Calculated properties

[r2SCAN+rVV10] Zn-Rh-Ga compound Zn3RhGa2 in Immm: density of states within about 0.2 eV of the Fermi energy = 0.326 states/eV per atom
[G0W0+BSE] strontium selenate (SrSeO4) in I41/amd: binding energy E_b of the lowest-energy direct exciton = 1.964 eV, BSE refractive index at 589 nm = 1.658
[HSE12] molybdenum mononitride (MoN) in Pnma: V/N = 9.8 A^3/atom; vs observed: MoN (P63mc): volume 10.01 Å³/atom (diffraction)
[DFT (PBEsol)] lanthanum copper gallium germanide LaCu2GaGe in I4mm, fixed LaRh2GaGe cell: phonon-limited basal-plane resistivity at 300 K = 17.98 μΩ·cm, c-axis electron-phonon resistivity at 300 K = 12.35 μΩ·cm, dimensionless electron–phonon coupling λ_el-ph = 0.339, electron MFP at 300 K = 9.455 nm